BLYP predicts that a neutral hydrogen interstitial in tetragonal Ca₄Sb₂S in I4̄2d, tetragonal (periodic cell with 28 atoms) has a calculated widest gap in the density of states around E_F of 1.162 eV and a calculated HOMO-LUMO energy gap ΔE_HL of 0.000 eV.

DD-PBE0 gives hexagonal La₃CdAlS₇ (lanthanum cadmium aluminum sulfide) in P6₃, hexagonal a calculated widest gap in the density of states around E_F of 3.468 eV and a calculated HOMO-LUMO energy gap ΔE_HL of 3.468 eV.

evGW@r²SCAN gives Ta substituting for In in In2Si2O7 in C2/m (1 in 6) (remark: doubtful) a calculated widest gap in the density of states around E_F of 3.359 eV.

HSE06+D3(BJ) predicts that monoclinic HgC₄N₂H₄Br₂ in C2/m, monoclinic has a calculated widest gap in the density of states around E_F of 3.171 eV and a calculated HOMO-LUMO energy gap ΔE_HL of 3.171 eV.

MS-B86bl predicts that trigonal Hf₃Zr₂SSe₉ in P3m1, trigonal has a calculated widest gap in the density of states around E_F of 0.549 eV and a calculated HOMO-LUMO energy gap ΔE_HL of 0.549 eV.

DFT (PBEsol) predicts that orthorhombic rubidium triiodide in Pnma, orthorhombic has a calculated widest gap in the density of states around E_F of 1.760 eV and a calculated HOMO-LUMO energy gap ΔE_HL of 1.760 eV.

HISS+SOC gives Pb6S5Se in Pmmm a calculated widest gap in the density of states around E_F of 0.422 eV and a calculated HOMO-LUMO energy gap ΔE_HL of 0.422 eV.

DFT (r2SCAN) predicts that the neutral gallium vacancy (site 1 of 2) in rhombohedral Ga₄Al₄PAs₇ in R3, rhombohedral (periodic cell with 32 atoms) has a calculated widest gap in the density of states around E_F of 0.503 eV and a calculated HOMO-LUMO energy gap ΔE_HL of 0.000 eV.

hybrid DFT (HSE06) predicts that a substitutional antimony impurity at the tellurium site (next to 3 Cu and 1 V) in tetragonal Cu₆TaVTe₈ (copper tantalum vanadium telluride) in P4̄m2, tetragonal (with 12.5% antimony) has a calculated widest gap in the density of states around E_F of 1.087 eV and a calculated HOMO-LUMO energy gap ΔE_HL of 0.000 eV.

DFT (r2SCAN) predicts that a substitutional europium impurity at the potassium site in cubic KBaCoH₆ (potassium barium cobalt hydride) in F4̄3m, cubic (substituted fraction x = 1/8) has a calculated widest gap in the density of states around E_F of 1.930 eV and a calculated HOMO-LUMO energy gap ΔE_HL of 0.000 eV.

In experiments on AgAlO2 (Pna21), the band gap is 2.83 eV. HSE12 predicts that beta-silver aluminate has a calculated widest gap in the density of states around E_F of 2.868 eV and a calculated HOMO-LUMO energy gap ΔE_HL of 2.868 eV.

vdW-DF-cx predicts that Pt substituting for Ag in CsRb2Ag3Bi2 in R-3m (1 in 12) has a calculated widest gap in the density of states around E_F of 0.734 eV and a calculated HOMO-LUMO energy gap ΔE_HL of 0.000 eV.